First-principles data

According to PBE, monoclinic C1 Mo2 N3 Nb2 (space group P2/m) (+1% uniaxial strain along [010]) has a N(E) within ~0.2 eV of EF of 0.276 states/eV per atom, a strain-induced change in total energy of 1.555 meV/atom and a uniaxial tensile stress (negative in compression) of 4.957 GPa.

According to LDA, Cr3MnSe4 (space group P2/m) (remark: not the ground state) has a N(E) within ~0.2 eV of EF of 0.778 states/eV per atom, a spin polarisation in the vicinity of the Fermi level of 15.50 % and a largest local magnetic moment (spin contribution) of 3.469 μ_B.

According to PBEsol, monoclinic Ga1 S2 Se2 V1 (space group Pm) has a N(E) within ~0.2 eV of EF of 0.491 states/eV per atom, a spin polarisation in the vicinity of the Fermi level of 13.74 % and a largest local magnetic moment (spin contribution) of 0.371 μ_B.

According to PBEsol+D3(BJ), InSbPAs (space group Pmm2) has a N(E) within ~0.2 eV of EF of 0.295 states/eV per atom and an average Fermi velocity of 7.353 10⁵ m/s.

According to WC, cubic Pd1 Pt1 Si1 (space group F4̄3m) (on the lattice of PtNiSi) has a N(E) within ~0.2 eV of EF of 0.425 states/eV per atom and an average Fermi velocity of 6.626 10⁵ m/s.

At the r²SCAN+rVV10 level, rhombohedral Ag4 As1 Sb1 Sr1 (space group R3m) (-2.4% uniaxial strain along [0001], other dimensions held) shows a N(E) within ~0.2 eV of EF of 0.125 states/eV per atom.

At the LDA (VWN) level, monoclinic C5 Hf2 Ta3 (space group C2/m) (on the lattice of Ti2Ta3C5) shows a N(E) within ~0.2 eV of EF of 0.257 states/eV per atom.

At the PBEsol level, tetragonal Al1 Bi2 O6 Ti1 (space group I4/m) (remark: doubtful) shows a N(E) within ~0.2 eV of EF of 0.330 states/eV per atom.

At the vdW-DF-cx level, RuPdPtNi (space group Pmmm) (on the lattice of RuCoPtNi) shows a N(E) within ~0.2 eV of EF of 1.322 states/eV per atom, an average Fermi velocity of 3.310 10⁵ m/s and a largest local magnetic moment (spin contribution) of 0.000 μ_B.

At the PBEsol level, TaNb2P3 (space group Immm) shows a N(E) within ~0.2 eV of EF of 0.680 states/eV per atom.

According to PBEsol, orthorhombic Au2 In1 Ni1 Sn2 (space group Immm) has a N(E) within ~0.2 eV of EF of 0.447 states/eV per atom.

At the PBE level, LaMn2Ge2 (space group I4/mmm) (-4.5% biaxial strain in the (001) plane) shows a N(E) within ~0.2 eV of EF of 0.634 states/eV per atom, a spin polarisation in the vicinity of the Fermi level of -9.65 %, a largest local magnetic moment (spin contribution) of 2.145 μ_B, a strain-induced change in total energy of 40.35 meV/atom and an avg. in-plane stress (+ = tension) of -7.502 GPa. In experiments on LaMn2Ge2 (I4/mmm), the ordered moment is 3.13 μB (for Mn, roughly, the total of in-plane spiral and ferromagnetic components, at 28 K, by neutron diffraction, on a powder).

According to LDA, orthorhombic Mo2 Nb1 Si4 Zr1 (space group Pmmm) (on the lattice of ZrNbTi2Si4) has a N(E) within ~0.2 eV of EF of 0.708 states/eV per atom.

According to PBE, tetragonal ZrS (zirconium monosulfide) (space group P4/nmm) (+2% biaxial strain in the (100) plane) has a N(E) within ~0.2 eV of EF of 0.654 states/eV per atom, an average Fermi velocity of 4.781 10⁵ m/s, a strain-induced change in total energy of 4.796 meV/atom and an avg. in-plane stress (+ = tension) of 2.180 GPa.

At the PBE level, tetragonal Pd3 Pt1 Si4 (space group P4mm) shows a N(E) within ~0.2 eV of EF of 0.243 states/eV per atom.

At the PBE level, B2 TiCo (space group Pm3̄m) shows a N(E) within ~0.2 eV of EF of 0.904 states/eV per atom, an average Fermi velocity of 3.395 10⁵ m/s, a spin polarisation in the vicinity of the Fermi level of 41.93 %, a Voigt–Reuss–Hill shear modulus of 67.25 GPa, a modulus of elasticity (Hill average) of 177.4 GPa and a second-order elastic constant C11 of 253.4 GPa. In the lab, it shows a shear modulus of 54 GPa, a Young's modulus of 143 GPa and a C11 of 203 GPa (rectangular parallelepiped resonance).